With DFT-PBE, we obtain for a (110)-oriented film of InPbTe2 (about 13 Å thick ({100} on the underlying cubic axes), with Sn for the outermost Pb) a work function φ of 4.36 eV.

Calculations on silver gallium oxide (AgGaO2) in P3m1 with WC yield an atomic volume of 13.4 A^3/atom. Measurements on AgGaO2 (Pna21) find a volume of 13.59 Å³/atom (293 K, diffraction).

With DFT-PBEsol, we obtain for a neutral V_{Ta} center in Li2TaNbO6 in R3 (40-atom cell) a net spin magnetisation per cell of 5 μ_B and a largest atomic spin magnetic moment of 0.599 μ_B.

Calculations on Lu2Al2GeSi in Imm2 with RPBE+D3 (remark: doubtful: it includes the strain energy of another functional's geometry) yield an enthalpy of formation of -0.52 eV/atom.